Computed values

Formula & Symmetry & Case & Method & Remark & Result & observed \\
\hline
cubic calcium zirconium oxide (Ca$_{6}$ZrO$_{8}$) & Fm$\bar{3}$m, no. 225 & - & r2SCAN & - & r2SCAN-BTE phonon thermal conductivity at 600 K, maximised over all directions 3.75 W m-1 K-1 & - \\
orthorhombic V$_{12}$Ge$_{3}$Sb & Pmmm, no. 47 & - & r2SCAN & - & volume 14 Å3/atom & - \\
monoclinic barium bismuth indium oxide (Ba$_{4}$BiInO$_{8}$) & C2/m, no. 12 & - & HSE06 & - & volume 17 Å3/atom & - \\
half-Heusler TaRuSb & - & - & strained cells' levels (r2SCAN, without spin-orbit coupling) & - & valence-band deformation potential 1.2 eV & - \\
orthorhombic indium aluminum nitride (InAl$_{2}$N$_{3}$) & Cmc2$_{1}$, no. 36 & - & DD-r2SCANH with spin-orbit coupling & - & calculated VBM–CBM gap 4.1 eV & - \\
orthorhombic tungsten boride (W$_{3}$B$_{2}$) & Cmmm, no. 65 & - & r2SCAN & - & shear modulus μ 204 GPa; Young modulus 513 GPa & - \\
Zr2Ni6Cu & C2/m & - & r2SCAN & - & volume 13 Å3/atom & - \\
rhombohedral Y$_{2}$CS & R$\bar{3}$m, no. 166 & - & r2SCAN & - & bulk modulus B$_{0}$ 110 GPa & - \\
Sc3InO & Pm-3m & - & phonons alone in r2SCAN, at 300 K & - & electron λ$_{mfp}$ (300 K, r2SCAN, any SOC correction applied) 4.7 nm; electron-phonon resistivity ρ$_{e}$-ph at T = 300 K 33.13 uOhm cm & - \\
In3Se2 & R-3m & - & r2SCAN & - & bulk modulus B$_{0}$ 24 GPa & - \\
tetragonal intermetallic Dy$_{3}$Al$_{4}$ & P$\bar{4}$m2, no. 115 & - & r2SCAN, for the best-conducting or the mean polarisation & above a zero of ε1 at 0.90 eV that is too damped to count & E$_{pl}$ of the lowest plasmon mode (best-conducting or average polarization) 13.33 eV & - \\
trigonal La$_{4}$Ge$_{2}$Cl$_{3}$ & P$\bar{3}$m1, no. 164 & - & r2SCAN with the coupling to phonons & - & r2SCAN Sommerfeld coefficient 7.22 mJ/(mol K²) & - \\
orthorhombic CsPN$_{2}$ & Cmce, no. 64 & temperature: 600, bands: hse06, carriers: holes, doping: 19 & r2SCAN's bands fitted to HSE06's (with spin-orbit coupling) & - & input bandgap (HSE06+SOC) 4.06 eV & - \\
orthorhombic lutetium hafnium silicide (LuHf$_{5}$Si$_{4}$) & Amm2, no. 38 & - & r2SCAN & - & shear modulus μ 96 GPa; Young modulus 233 GPa & - \\
monoclinic molybdenum chromium manganese boride (Mo$_{3}$Cr$_{2}$MnB$_{4}$) & Pm, no. 6 & - & r2SCAN & - & site magnetic moment (max.) 2.75 Bohr magnetons; saturation magnetisation μ_0M_s 0.00 T; magnitude of the spin polarisation of the Fermi-level density of states 0.00 %; energy of the lowest non-ferromagnetic order relative to the ferromagnetic state -31 meV per magnetic atom & - \\
orthorhombic chromium iron boride (CrFe$_{3}$B$_{2}$) & Fmm2, no. 42 & - & revTPSS & - & site magnetic moment (max.) 1.73 Bohr magnetons; saturation magnetisation μ_0M_s 0.00 T; magnitude of the spin polarisation of the Fermi-level density of states 0.00 %; energy of the lowest non-ferromagnetic order relative to the ferromagnetic state -16 meV per magnetic atom & - \\
Tl2ZnSnTe4 & I-42m & - & r2SCAN with the gap of HSE06, with independent particles & - & largest principal value of the long-wavelength refractive index n$_{∞}$ 3.51; WDD single-effective-oscillator energy E$_{o}$ 3.3 eV & - \\
monoclinic scandium germanide (Sc$_{5}$Ge$_{2}$) & C2/c, no. 15 & (11$\bar{1}$) face & r2SCAN & - & work function 3.4 eV & - \\
tetragonal barium titanium oxide (Ba$_{3}$TiO$_{5}$) & P4/ncc, no. 130 & - & r2SCAN & - & formation energy -3.2 eV/atom & - \\
half-Heusler TiPtGe & - & - & r2SCAN+rVV10 & - & shear modulus μ 68 GPa; Young modulus 181 GPa & - \\
rhombohedral magnesium tungsten oxide (Mg$_{3}$WO$_{6}$) & R$\bar{3}$, no. 148 & - & r2SCAN+U & - & shear modulus μ 73 GPa; Young modulus 187 GPa & - \\
monoclinic ordered BeGeAs$_{1.5}$P$_{0.5}$ & C2, no. 5 & - & Boltzmann equation in r2SCAN & - & fraction of the phonon thermal conductivity carried by interband tunneling at 300 K (r2SCAN BTE) 0.09 %; ratio of maximum to minimum directional lattice thermal conductivity at 300 K from the Boltzmann transport equation with the r2SCAN functional 1.03; lowest directional κ$_{L}$ at 300 K (r2SCAN, phonon BTE) 40.43 W m-1 K-1; r2SCAN average phonon linewidth-to-frequency ratio at 300 K 0.3 %; κ$_{l}$,avg (300 K, phonon BTE, r2SCAN) 41.28 W m-1 K-1 & - \\
cubic intermetallic MnCu$_{4}$Sn & F$\bar{4}$3m, no. 216 & - & r2SCAN & - & site magnetic moment (max.) 4.25 Bohr magnetons; saturation magnetisation μ_0M_s 0.00 T; magnitude of the spin polarisation of the Fermi-level density of states 0.00 %; energy of the lowest non-ferromagnetic order relative to the ferromagnetic state -54 meV per magnetic atom & ordered moment 4.7 μB (for Mn, at 22 K, by neutron diffraction) \\
orthorhombic intermetallic Ca$_{12}$MgZn$_{5}$ & Immm, no. 71 & - & r2SCAN, with independent particles & - & imaginary refractive index k of the film at 193 nm 1.38; film refractive index at 193 nm 0.73; thickness giving an optical density (OD) of 3 at a wavelength of 193 nm 84 nm & - \\
Hf2AuAl3 & R-3m & - & r2SCAN & - & second-largest principal plasma energy ħω_p as a fraction of the largest 0.88; α$_{sol}$ (flat surface) 44 %; visible light transmittance of a film 10 nm thick 22 %; plasmonic FOM (−Re ε/Im ε) at 633 nm 0.00; reflectivity R(λ = 633 nm) 52 %; ΔR between polarizations at 633 nm 7 points & - \\
YCd4 & Imma & - & r2SCAN+rVV10 & - & shear modulus μ 21 GPa; Young modulus 57 GPa & - \\
LaAsO3 & P21/m & - & G₀W₀@r2SCAN, with spin-orbit coupling where it matters, averaged at 300 K, over all directions & - & average effective mass of holes in one-shot GW 1.31 m_0 & - \\
tetragonal calcium vanadium oxide (Ca$_{2}$VO$_{4}$) & I4/mmm, no. 139 & - & r2SCAN & - & spectral width of the transparent region above the lowest plasmon frequency 1.10 eV; spectral width of the hyperbolic region 0.95 eV; C* (CIE L*C*h) 9; L* colour parameter 46; redness (a*) -8; b* -5 & - \\
orthorhombic Ag$_{2}$CdSiSeS$_{3}$ & Pmn2$_{1}$, no. 31 & - & HSE06+D3 & - & volume 22 Å3/atom & - \\
(211)-oriented cubic intermetallic Pu$_{3}$Al surface & Pm$\bar{3}$m, no. 221 & - & r2SCAN & - & surface formation energy 1.3 J/m² & - \\
alpha-tin monosulfide & - & - & optB86b-vdW & - & net spin moment 0.0 μB per atom & - \\
tetragonal calcium magnesium vanadium oxide (CaMg$_{30}$VO$_{32}$) & P4/mmm, no. 123 & - & Boltzmann equation in r2SCAN+U & without scattering by spins & ratio of maximum to minimum directional lattice thermal conductivity at 300 K from the Boltzmann transport equation with r2SCAN+U 1.03; r2SCAN+U phonon thermal conductivity at 300 K in the direction of poorest heat conduction 28.5 W m-1 K-1; directionally averaged κ$_{L}$ at 300 K (BTE, r2SCAN+U) 29.03 W m-1 K-1 & - \\